- YTiO3 [R3c, #161]: SevenNet-l3i5 (machine-learned potential) (remark: without LO-TO splitting) highest phonon wavenumber at q = 0 (without LO–TO splitting) 486 1/cm; vs experimental value: YTiO3 (Pnma): highest zone-centre phonon 650 cm⁻¹ (single crystal, 80 K, polarized Raman scattering)
- Ag2InAl3 [Fmm2, #42]: PBEsol ρ_calc 6.210 g cm⁻³, nearest-neighbor distance averaged over all atoms 2.725 Å, lattice parameter b 9.213 Å, mean Ag-site bond distance (CN = 10) 2.764 Å
- Co4NiSi10 [R-3m], -1.5% biaxial strain in the (10-10) plane: PBE V/N 13 A^3/atom
- LuYSc2O6 [Imm2, #44]: B3LYP+D3(BJ)-ATM calculated band-gap energy 5.4 eV